DFT results

Compound	Symmetry	Functional	Result	measured
SrEuAu2Sb2	P-3m1	r2SCAN+rVV10	states at the Fermi level per eV per atom of its element (Sr 4d) 0.048; states at the Fermi level per eV per atom of its element (Eu 5d) 0.25; states at the Fermi level per eV per atom of its element (Eu 4f) 0.11; states at the Fermi level per eV per atom of its element (Au 5d) 0.021; states at the Fermi level per eV per atom of its element (Sb 5s) 0.006; states at the Fermi level per eV per atom of its element (Sb 5p) 0.058	-
Hf2VPt	P4/mmm	DFT-r2SCAN	colour CIELAB (L*) 78; colour CIELAB (a*) -3; colour CIELAB (b*) 7; colour CIELAB (C*) 8	-
SrCaY4S8	R3m	r2SCAN+rVV10	electron mass (in the ab plane) 0.62 m_e; electron mass (along c) 0.65 m_e	-
CsPaP2	#166	r2SCAN+rVV10	electron mass (in the ab plane) 7.4 m_e; electron mass (along c) 4.9 m_e	-
V3AlH3	Pm-3n	DFT-r2SCAN	colour CIELAB (L*) 83; colour CIELAB (a*) -2; colour CIELAB (b*) 2; colour CIELAB (C*) 2	-
LaPtAuGa2	#129	DFT-r2SCAN	nearest neighbours (Pt–Ga) 2.47 Å; nearest neighbours (Au–Ga) 2.63 Å; nearest neighbours (La–Ga) 3.34 Å	-
CaIrZnAl	Amm2	DFT-r2SCAN	permittivity at 633 nm (ε1) -7.0; permittivity at 633 nm (ε2) 18	-
Rb2MgZr2Te6	C2/m	r2SCAN+rVV10	nearest neighbours (Zr–Te) 2.92 Å; nearest neighbours (Mg–Te) 2.96 Å; nearest neighbours (Rb–Te) 3.59 Å	-
Ag9In2Bi	#123	DFT-r2SCAN	interband ε2 (0.5 eV) 109; interband ε2 (0.75 eV) 54; interband ε2 (1 eV) 37; interband ε2 (1.25 eV) 28; interband ε2 (1.5 eV) 19; interband ε2 (2 eV) 9.7	-
K3CeCr2O8	#8	r2SCAN+U	volume 16.4 Å³ per atom	-
C28H30MnN4O8	#2	r2SCAN+rVV10 shifted to the HSE06 gap	onset of direct absorption at 1 per μm 3.58 eV; theoretical onset above band gap 0.81 eV; onset of direct absorption at 10 per μm 5.68 eV; direct absorption at 589 nm 0.00 per μm; efficiency of an ideal solar cell 0.5 μm thick by direct absorption 1.4 %	-
C6H17BClN	P21	r2SCAN+rVV10	electron density of states mass 1.2 m_e; effective density of conduction states at 300 K 3.3e+19 per cm³; distance to the next conduction band 0.37 eV; hole mass 12 m_e; hole density of states mass 14 m_e; effective density of valence states at 300 K 1.3e+21 per cm³	-
PbTcO4I	#12	r2SCAN+rVV10	distance to the next valence band 0.48 eV	-
Tl3CuTe2Se6	#12	r2SCAN+rVV10	resistivity times mean free path along worst axis 331 ×10⁻¹⁶ Ω m²	-
Ta2Fe3Al	#194	DFT-r2SCAN	absorption of a small sphere in water (400 to 700 nm) 13 μm²/μm³; absorption of a small sphere in water (700 to 1350 nm) 3.8 μm²/μm³	-
Ba2Bi2O2Se3	#12	r2SCAN shifted to the HSE06 gap + SOC	refractive index at long wavelengths 3.04; electronic permittivity 9.26; refractive index at 589 nm 3.86; birefringence at long wavelengths 1.059; birefringence at 589 nm 2.128; onset of direct absorption at 1 per μm 1.46 eV	-
C12H10Co2O11S2	C2/c	r2SCAN+rVV10	net moment 0.16 μB per atom	-
LiAsSe2	#1	r2SCAN shifted to the HSE06 gap	refractive index at 589 nm (at 30° from b) 3.64; refractive index at 589 nm (at 17° from a) 3.96; refractive index at 589 nm (at 23° from c) 4.19	-
Hf4NbC5	#166	DFT-r2SCAN	states at the Fermi level 0.21 per eV per atom	-
K3LiCe2S6	C2/m	r2SCAN+rVV10	energy above hull 15 meV/atom; cohesive energy 4.45 eV/atom; density 3.20 g/cm³	-
FeRu4Al3	#123	DFT-r2SCAN	nearest neighbours (Fe–Ru) 2.57 Å; nearest neighbours (Ru–Al) 2.57 Å	-
Hf4MoZn3	#123	DFT-r2SCAN	nearest neighbours (Hf–Mo) 2.83 Å; nearest neighbours (Hf–Zn) 2.85 Å	-
Zr2IrAl3	#194	DFT-r2SCAN	sizes of spin moments (with spin-orbit coupling, Zr) 0.38 μB; sizes of spin moments (with spin-orbit coupling, Ir) 0.14 μB; net spin moment (with spin-orbit coupling) 1.41 μB per formula unit	-
La3Zn3Sn2	#63	DFT-r2SCAN	permittivity at 633 nm (ε1) 2.8; permittivity at 633 nm (ε2) 16	-
ZnScInSe3	#63	r2SCAN+rVV10	bulk modulus 36 GPa	-
CsAg2Cl3	#71	r2SCAN+rVV10	field gradient Vzz (Cs) 2.01 ×10²¹ V/m²; field gradient's asymmetry (Cs) 0.18; quadrupole coupling size (Cs) 0.167 MHz; highest NQR line (Cs) 0.036 MHz; field gradient Vzz (Ag) -1.49 ×10²¹ V/m²; field gradient's asymmetry (Ag) 0.16	-
W2Rh5Pt5	#12	DFT-r2SCAN	interband ε2 (0.5 eV) 145; interband ε2 (0.75 eV) 88; interband ε2 (1 eV) 69; interband ε2 (1.25 eV) 65; interband ε2 (1.5 eV) 56; interband ε2 (2 eV) 47	-
Ca(N3)2·2H2O	P21/c	r2SCAN+rVV10	volume 9.8 Å³ per atom	volume = 10.31 Å³/atom (diffraction)
Ba2FeRhO6	Fm-3m	r2SCAN+U	magnetisation 0.63 T; spin polarisation at Fermi level -100 %	-
Na2ZnSi2S6	#9	DFT-HSE06	theoretical least direct gap 4.39 eV; theoretical band gap with spin-orbit coupling 4.33 eV	-
Cr	Pm-3n	DFT-r2SCAN	mean Bader charge (Cr) 0.00 e	-
InSbSe	#6	r2SCAN + SOC	valence spin splitting 30 meV; valence spin splitting coefficient α 0.46 eV Å; conduction spin splitting 26 meV; conduction spin splitting coefficient α 0.54 eV Å	-